Simulation summary

| Crystal | Space group | System | Method | Remark | Result | experimental value |
|---|---|---|---|---|---|---|
| V₂TaNbO₈ | Immm | - | PET-OMat-S (machine-learned potential) | - | volume 11.6 Å³/atom | - |
| ScRh₄ | C2/m | La_Sc defect, 1 in 6 | r2SCAN+SOC | - | substitution energy 1.69 eV | - |
| Tl2CdGeSe4 | I-42m | neutral Tl vacancy, 32-atom cell | HSE06 | - | computed widest gap near the Fermi level 1.763 eV; computed gap between filled and empty levels 0.000 eV | undoped Tl2CdGeSe4 (I-42m): band gap = 1.52 eV (polycrystal, 300 K, optical absorption) |
| IrRhZn₄Si₂ | - | (112̄0) slab, about 8 Å thick, with Co for the outermost Ir | GGA-PBEsol | - | computed band gap 0.00 eV | - |
| InAlPAs | R3m | Al_As× defect (next to 3 Al and 1 In), 32-atom cell, from the pure elements | LDA | doubtful: it includes the strain energy of another functional's geometry | formation energy 2.87 eV | - |
| MgHgO₂ | R3̄m | Ca_Mg defect, 1 in 13 | optPBE-vdW | - | computed widest gap near the Fermi level 2.081 eV; computed gap between filled and empty levels 2.081 eV | - |
| Sc₃In₅ | Cmmm | - | HSE06 | - | density of states within about 0.4 eV of the Fermi level 0.458 states/eV per atom | - |
| ErCoSi₂ | Cmcm | (001) facet, 3.9 Å film | GGA-PBEsol | - | density of states within about 0.2 eV of the Fermi level 2.371 states/eV per atom; spin polarisation near the Fermi level -64.50 %; largest spin moment on one atom 2.467 μB | - |
| NiF5 | C2/c | - | PBEsol+DMFT | - | largest lasting moment of a d shell in the paramagnet 0.913 μB; largest instantaneous moment of a d shell 1.535 μB; mass enhancement of the quasiparticles 4.766 | - |
| La₂AsSb | P6₃/mmc | V_Sb× defect, 32-atom cell | HSE06 | - | density of states within about 0.4 eV of the Fermi level 0.315 states/eV per atom | - |
| ZrVN₂ | P4/mmm | - | LDA | doubtful: it includes the strain energy of another functional's geometry | energy of mixing from ZrN and VN in the Fm-3m structure 193.8 meV/atom | - |
| Au₂AgZn₄ | R3̄m | - | GGA-PBEsol | without LO-TO splitting | highest zone-center phonon frequency 194 cm-1 | - |